Calculated properties

| compound | symmetry | system | method | remark | result | lab value |
|---|---|---|---|---|---|---|
| huntite-type B4Fe3GdO12 | - | - | HSE06+D3 | - | heat of formation -2.41 eV per atom | - |
| perovskite NaO3Os | - | - | PBE0 | in its own antiferromagnetic order | net magnetic moment μ 0.00 μB per atom | - |
| PdTe2 | P-3m1 | - | vdW-DF2 | - | unit-cell parameter a 4.231 Å; cell length c 5.606 Å | a = 4.036, c = 5.128 Å (CdI2 type) |
| alpha-O8W2Zr | - | - | r²SCAN+D3 | D3 may have made this false | heat of formation -2.64 eV per atom | - |
| strontianite (CO3Sr) | - | - | vdW-DF3-opt2 | - | bulk modulus B0 65 GPa | bulk modulus = 58 GPa (strontianite, isothermal, pressure derivative assumed 4, DAC compression) |
| BaLa2In2S7 | Pbam | - | optB88-vdW | - | heat of formation -1.70 eV per atom | - |
| Pb4FeSb6S14 | P21/c | - | LDA | - | net magnetic moment μ 0.00 μB per atom | - |
| IrSnZr | P-62c, hexagonal | - | HSE06 | - | unit-cell parameter a 7.326 Å; cell length c 7.349 Å | a = 7.321, c = 7.322 Å (single crystal, single-crystal X-ray diffraction) |
| BaO7P2Zn | P-1, triclinic | - | revPBE+D3 | - | heat of formation -2.34 eV per atom | - |
| rocksalt OV | - | r2SCAN+U relaxed structure | G0W0@r²SCAN+U | - | calculated band gap 2.84 eV | - |
| sillenite-type Bi12O20Ti | - | - | HSE06, corrected for spin-orbit coupling | - | heat of formation -1.16 eV per atom | - |
| FeB-type LaSi | - | - | optB88-vdW | - | unit-cell parameter a 8.480 Å; b 4.011 Å; cell length c 6.043 Å | a = 8.392, b = 3.999, c = 6.062 Å (X-ray diffraction, on the paper's own axes) |
| rock-salt BaSe | Fm-3m | - | HSE06 | - | elastic modulus C33 85.3 GPa; elastic modulus C44 16.7 GPa; elastic modulus C66 16.7 GPa | - |
| Ni3Sn-type Al3La | - | - | vdW-DF-cx | - | volume per atom 21.9 Å^3/atom | - |
| Pb | Fm-3m | - | HSE06 | - | modulus of elasticity in shear (isotropic) 12.9 GPa; orientation-averaged Young's modulus 35.4 GPa; polycrystalline Poisson's ratio ν 0.370; elastic modulus C11 54.4 GPa; elastic modulus C12 40.7 GPa; elastic modulus C13 40.7 GPa | shear modulus = 5.5 GPa (fcc), Young's modulus = 16 GPa (fcc, 298 K), Poisson's ratio = 0.43 (298 K), C11 = 49.66 GPa (fcc, single crystal, 296 K), C12 = 40.9 GPa (single crystal, 293 K, adiabatic, vibrating rod resonance) |
| Cr2FeO4 | Fd-3m, cubic | - | PBE+U | - | modulus of elasticity in shear (isotropic) 68.1 GPa; orientation-averaged Young's modulus 180 GPa; polycrystalline Poisson's ratio ν 0.324 | shear modulus = 104.9 GPa (chromite, spinel, single crystal, 298 K) |
| Ba8Sn4S15 | Pca21 | - | r2SCAN | - | unit-cell parameter a 28.921 Å; b 8.612 Å; cell length c 25.574 Å | - |
| monazite LaO4P | - | - | r²SCANh | - | volume per atom 12.8 Å^3/atom | volume = 12.74 Å³/atom (diffraction) |
| full-Heusler HfNi2Sn | - | - | PBE | - | heat of formation -0.48 eV per atom | - |
| hexagonal O10P4 | - | - | revPBE+D3 | - | heat of formation -1.81 eV per atom | formation enthalpy = -3009.9 kJ/mol (H (hexagonal)) |
| Bi7F11O5 | C2, monoclinic | - | r2SCAN | - | calculated smallest direct gap 4.55 eV | band gap = 4.05 eV (UV-vis diffuse reflectance) |
| olivine Cd2GeO4 | - | r2SCAN-optimized structure | B3LYP | - | calculated smallest direct gap 3.11 eV | - |
| zircon-type O4PYb | - | - | r²SCAN+D4 | - | heat of formation -3.13 eV per atom | formation enthalpy = -1937 kJ/mol (powder, 298 K, oxide-melt drop solution calorimetry) |
| tetragonal zircon BiO4V | - | - | HSEsol, Reuss's bound, as under hydrostatic pressure | - | bulk modulus B0 128 GPa | BiO4V (C2/c): bulk modulus = 150 GPa |